Task: estimate the r2SCAN+U result for LiCuP3O9 [P212121].
Answer: computed band gap Eg 2.77 eV

Q: What does HSE give for K3YF7 [Cm]?
A: The computed band gap Eg is 0.00 eV.

Q: What does GW (G₀W₀@r2SCAN) give for magnesium chromate [Cmcm]?
A: The computed band gap Eg is 4.80 eV.

Task: estimate the HSE result for K2Cd2O3 [P21/c].
Answer: computed band gap Eg 1.93 eV

Q: What does HSE give for Sc2S3-type lutetium(III) selenide?
A: The computed band gap Eg is 1.97 eV.

Q: What does HSE give for Pd6Sn2Si [P-62m]?
A: The computed band gap Eg is 0.00 eV.

Task: estimate the HSE result for MnAl2Se2S2 [C2].
Answer: computed band gap Eg 3.55 eV

Q: What does HSE give for CoThF6 [R-3]?
A: The computed band gap Eg is 5.20 eV.

Task: estimate the r²SCAN result for Sr2LaGa11O20 [Cm].
Answer: computed band gap Eg 3.46 eV

Q: What does HSE give for NaBa4CuO4(CO3)2 [I-42m]?
A: The computed band gap Eg is 2.80 eV.

Task: estimate the r²SCAN result for strontium hexafluoroarsenate [I-42d].
Answer: computed band gap Eg 6.68 eV

Q: What does HSE give for ZnSnSb2 [P-4m2]?
A: The computed band gap Eg is 0.15 eV.
In the lab, ZnSnSb2 (I-42d) shows a band gap of 0.4 eV.